Simulation summary

1. Cd2Zn2S3Se (space group Pm, No. 6): PET-OMAD-S+D3(BJ) (machine-learned potential) frequency of the lowest Γ-point optical mode (negative values denote imaginary frequencies) 26.44 cm⁻¹
2. SnCrO5 (space group Pm): PET-OMAD-S (machine-learned potential) frequency of the lowest Γ-point optical mode (negative values denote imaginary frequencies) -351.0 cm⁻¹
3. α-elemental thallium, +1% biaxial strain in the (0001) plane, other dimensions held: PBE (remark: doubtful: the k-mesh, or the interpolation on it, may be too coarse; without LO-TO splitting) ω_max(Γ) 78 cm⁻¹
4. cadmium mercury telluride Cd2HgTe3 (space group I-4m2, No. 119), -2.4% biaxial strain in the (001) plane, other dimensions held: PBEsol (remark: doubtful: the gap is so narrow that the bands may be inverted) average electron effective mass 0.02 mₑ
5. In5P2As3 (space group C2, No. 5): PET-OMat-S+D3(BJ) (machine-learned potential) (remark: without LO-TO splitting) ω_max(Γ) 316 cm⁻¹
6. scandium indium aluminum nitride Sc2InAlN4 (space group R-3m, No. 166), +2% uniaxial strain along [0001], other dimensions held: PET-OMat-S (machine-learned potential) E(ε) − E(0) 5.577 meV/atom, σ (uniaxial, tension positive) 7.853 GPa
7. Li2BaGa2 intermetallic (space group I4/mmm, No. 139): SCAN (remark: doubtful: it includes the strain energy of another functional's geometry) E_form -0.33 eV/atom
8. ruthenium cobalt silicide RuCoSi4 (space group R-3m, No. 166), at 8 GPa: PBEsol density of states within about 0.2 eV of the Fermi energy 0.344 states/eV per atom
9. HfO2 (space group Pca21), at 7.5 GPa: r²SCAN atomic volume 10.6 Å3/atom [experiment: HfO2 (P21/c) at ambient pressure: volume = 11.53 Å³/atom (diffraction)]
10. bismuth(III) iodide, two-dimensional (2D) nanosheet: PBE a-axis lattice constant 7.829 Å, average nearest-neighbor distance ⟨d_NN⟩ 3.120 Å, vertical height h between the lowest and highest atoms 3.644 Å
11. Mo2C (space group Pbcn): LDA atomic volume 12.0 Å3/atom
12. calcium dichloride (space group Fm-3m, No. 225): PBEsol atomic volume 24.2 Å3/atom [experiment: CaCl2 (Pnnm): volume = 28.09 Å³/atom (diffraction)]